DFT results

According to DFT-PBEsol, lithium niobite (LiNbO2) (uniaxial strain ε = -1.5% along [1-100]) has a me* of 1.45 m_0.
According to DFT-r2SCAN, PtCo7 (Fm-3m, cubic) (ε_biax = +1% in the (001) plane) has a density of electronic states g(E) within roughly 0.2 eV on either side of the Fermi level of 0.815 states/eV per atom, a spin polarization around the Fermi energy of -67.04 %, a maximum local spin moment of 1.993 μ_B and a mean biaxial stress (tension positive) of 2.026 GPa.
According to DFT-PBEsol, Eu2O2Se (P-3m1) (+3% uniaxial strain along [11-20]) has a cell parameter a of 3.861 angstrom, a cell parameter along the c axis of 6.894 angstrom, a crystal density of 7.581 g/cc, an average nearest-neighbor distance of 2.438 angstrom, a minimum first-shell distance around Se of 2.997 angstrom and a longest Se bond length in the first coordination shell of 3.037 angstrom. In experiments on unstrained Eu2O2Se (P-3m1), a = 3.902 Å (single crystal, 100 K, single-crystal X-ray diffraction).
At the PET-OMat-S (machine-learned potential) level, SnPt5Mg (P4/mmm, tetragonal) shows a ΔEf of -0.49 eV/atom.
According to GFN1-xTB (tight binding), HgPb4Te5 (I4/mmm, tetragonal) has a bulk modulus B of 89 GPa.
According to DFT-PBEsol, Ge10SSeTe8 (C2/m) has a crystal density of 6.278 g/cc, an average nearest-neighbor distance of 2.839 angstrom, a cell parameter a of 29.29 angstrom, a b of 4.117 angstrom, a cell parameter along the c axis of 8.233 angstrom and a lattice parameter β (conventional cell) of 98.08 deg.
According to DFT (LDA), Ni4MnSc (F-43m, cubic) (remark: doubtful: it includes the strain energy of another functional's geometry) has a ΔEf of -0.23 eV/atom.
At the DFT-PBEsol level, ZnCdMgSe3 (P6_3mc, hexagonal) (at 3 GPa) shows an absorption edge at α = 10 μm⁻¹ of 2.847 eV, a spectral reflectance at 589 nm of 23.01 %, a n at 589 nm of 2.829, an Im(ñ) at 589 nm of 0.192, a n at 193 nm of 2.283 and an Im(ñ) at 193 nm of 2.252.